{"formula": "GeSi3O8", "sg": "P3221", "xc": "HSE06", "calculated band gap [eV]": 6.9}
{"formula": "Rb4Hf3S14", "sg": "C2/c", "xc": "HSE06", "calculated band gap [eV]": 2.9}
{"formula": "AgHg2InSe4", "sg": "Cm", "xc": "HSE06", "calculated band gap [eV]": 0.2}
{"formula": "In5SnSb3Te", "sg": "C2221", "xc": "r²SCAN+rVV10", "calculated band gap [eV]": 0.1}
{"formula": "Li2MgGeO4", "sg": "Pc", "xc": "HSE06", "calculated band gap [eV]": 5.9, "experiment": "Li2MgGeO4 (orthorhombic Pmn2_1, Pmn21): band gap = 5.47 eV (powder, 300 K, diffuse reflectance spectroscopy)"}
{"formula": "VO2(B)", "sg": "C2/m", "xc": "HSE06", "calculated band gap [eV]": 0.8, "experiment": "band gap = 0.6 eV (give or take 0.1, in a phase that strain holds, at an unstated temperature, by infrared spectroscopy and ellipsometry, on a twinned crystal)"}
{"formula": "MgB2O4", "sg": "C2/c", "xc": "HSE06", "calculated band gap [eV]": 8.8}
{"formula": "Ca3SnSe4", "sg": "P4/mmm", "xc": "HSE06", "calculated band gap [eV]": 0.7}
{"formula": "CaY2Te4", "sg": "P2/m", "xc": "DD-RSH-CAM with spin-orbit coupling", "calculated band gap [eV]": 1.2}
{"formula": "ZrGe2O6", "sg": "Pbcn", "xc": "HSE06", "calculated band gap [eV]": 4.9}
{"formula": "AlB2-type HfB2", "xc": "r²SCAN", "calculated band gap [eV]": 0.0, "experiment": "band gap = 0 eV (a metal, no gap)"}
{"formula": "BaAg2SiS4", "sg": "I222", "xc": "HSE06", "calculated band gap [eV]": 1.9, "experiment": "BaAg2SiS4 (I-42m): band gap = 2.2 eV (powder, diffuse reflectance)"}
{"formula": "Tb2Co3Ge5", "sg": "Ibam", "case": "no spin", "xc": "r²SCAN", "remark": "4f levels left out", "calculated band gap [eV]": 0.0}
{"formula": "SrMgCl4", "sg": "I41/a", "xc": "HSE06", "calculated band gap [eV]": 6.6}
{"formula": "Al8BiP7", "sg": "F-43m", "xc": "r²SCAN", "calculated band gap [eV]": 0.8}
{"formula": "YSnF7", "sg": "P21", "xc": "r²SCAN0", "calculated band gap [eV]": 9.1}